{"formula": "RbMgCrF6", "sg": "P312", "xc": "PBEsol+SOC", "total magnetic moment per atom [μB per atom]": 0.33}
{"formula": "cubic VN", "case": "same cell size and shape as TiN", "xc": "PBEsol", "total magnetic moment per atom [μB per atom]": 0.00}
{"formula": "DyAgCu4", "sg": "F-43m", "case": "same cell size and shape as UAgCu4", "measured": "unstrained DyAgCu4 (AuBe5 type, F-43m): saturation moment per atom 1.47 μB (polycrystal, 4.2 K, extrapolated to infinite field, Faraday magnetization)", "xc": "HISS", "remark": "doubtful: the run may have ended in a false, metastable or unconverged electronic or spin state", "total magnetic moment per atom [μB per atom]": 0.78}
{"formula": "UCo4B", "sg": "P6/mmm", "xc": "PBEsol+SOC", "remark": "doubtful", "total magnetic moment per atom [μB per atom]": 0.16}
{"formula": "Y6IrS12", "sg": "R-3", "xc": "PBEsol", "total magnetic moment per atom [μB per atom]": 0.04}
{"formula": "Au7Co", "sg": "Fm-3m", "xc": "HSE03", "remark": "not the ground state", "total magnetic moment per atom [μB per atom]": 0.27}
{"formula": "LuVO3", "sg": "Pnma", "case": "at 5 GPa", "xc": "HSE06", "total magnetic moment per atom [μB per atom]": 0.40}
{"formula": "TiAu2Ga", "sg": "P4/mmm", "xc": "r²SCAN", "total magnetic moment per atom [μB per atom]": 0.25}
{"formula": "TiMnPd6", "sg": "P4/mmm", "xc": "r²SCAN", "total magnetic moment per atom [μB per atom]": 0.58}
{"formula": "Fe7Pt2Pd5", "sg": "P4/mmm", "xc": "r²SCAN", "total magnetic moment per atom [μB per atom]": 1.73}
{"formula": "CrMnPt6", "sg": "P4/mmm", "case": "biaxial ε_∥ = +2%, (110) plane", "xc": "r2SCAN-L", "total magnetic moment per atom [μB per atom]": 0.92}
{"formula": "Ni3O2", "sg": "Cmcm", "xc": "r²SCAN", "total magnetic moment per atom [μB per atom]": 0.76}
{"formula": "IrPt4Ni3", "sg": "I4/mmm", "xc": "WC", "total magnetic moment per atom [μB per atom]": 0.27}
{"formula": "CsErCdTe3", "sg": "Cmcm", "case": "+1.5% uniaxial strain along [001]", "xc": "BEEF-vdW", "total magnetic moment per atom [μB per atom]": 0.46}
{"formula": "CdFeC2O6", "sg": "R-3", "case": "spins alternating (10-10) planes", "xc": "PBEsol", "total magnetic moment per atom [μB per atom]": 0.00}
{"formula": "Cu2GaMnSe4", "sg": "C2", "xc": "HSE06", "total magnetic moment per atom [μB per atom]": 0.50}
{"formula": "Hf4MnCu", "sg": "P4/mmm", "xc": "MS-B86bl", "total magnetic moment per atom [μB per atom]": 0.00}
{"formula": "Li2MnCl4", "sg": "I-4", "case": "spins up-up-down", "xc": "DD-r2SCANH", "total magnetic moment per atom [μB per atom]": 0.24}
{"formula": "Gd2NiZn3", "sg": "Pmm2", "case": "+1.5% uniaxial strain along [010]", "xc": "r²SCAN", "total magnetic moment per atom [μB per atom]": 2.47}
{"formula": "YbRuO3", "sg": "Pnma", "xc": "r2SCAN+rVV10", "total magnetic moment per atom [μB per atom]": 0.40}
{"formula": "Sr3TiFe2O9", "sg": "P4/mmm", "case": "+1.6% [110] uniaxial strain", "xc": "r²SCAN", "total magnetic moment per atom [μB per atom]": 0.53}
{"formula": "Fe3Cu", "sg": "P4/mmm", "case": "on the lattice of Fe3Ir", "xc": "PBEsol+SOC", "total magnetic moment per atom [μB per atom]": 1.91}
{"formula": "Mg5CoNi2O8", "sg": "P4/mmm", "xc": "r2SCAN+rVV10", "remark": "not the ground state", "total magnetic moment per atom [μB per atom]": 0.44}
{"formula": "In3TiCu2O6", "sg": "C2/m", "xc": "PBEsol", "remark": "doubtful", "total magnetic moment per atom [μB per atom]": 0.04}
{"formula": "Ni2SiO4", "sg": "Fd-3m", "case": "-0.5% uniaxial strain along [111]", "xc": "WC", "total magnetic moment per atom [μB per atom]": 0.57}
{"formula": "VAg3", "sg": "I4/mmm", "xc": "LDA", "remark": "not the ground state", "total magnetic moment per atom [μB per atom]": 0.67}
{"formula": "B2 TiAu", "case": "at 2.5 GPa", "xc": "r²SCAN", "remark": "doubtful", "total magnetic moment per atom [μB per atom]": 0.55}
{"formula": "GdAgOSe", "sg": "P4/nmm", "xc": "rMS-RPBEl", "total magnetic moment per atom [μB per atom]": 1.75}
{"formula": "UAsTe", "sg": "P4/nmm", "measured": "UAsTe (I4/mmm): saturation moment per atom 0.43 μB (magnetization)", "xc": "N12", "total magnetic moment per atom [μB per atom]": 0.79}
{"formula": "MnMoO4", "sg": "C2/c", "xc": "LDA", "remark": "not the ground state", "total magnetic moment per atom [μB per atom]": 0.83}
{"formula": "CuFeO2", "sg": "P63/mmc", "case": "spins parallel", "measured": "CuFeO2 (delafossite, rhombohedral, R-3m): saturation moment per atom 1.25 μB (powder, in a saturating field, 8 K, pulsed-field magnetization)", "xc": "MN15-L", "total magnetic moment per atom [μB per atom]": 1.25}
{"formula": "Co2Cu7Sn3", "sg": "P3m1", "xc": "LDA", "total magnetic moment per atom [μB per atom]": 0.04}